Gd2Mo4O15 (P-1): calculated and measured properties

### Volume
| source | value | notes |
|---|---|---|
| r²SCAN | 15.21 Å³/atom | calculated |
| r2SCAN+U | 15.22 Å³/atom | calculated |
| expt. | 15.09 Å³/atom | 296 K, diffraction |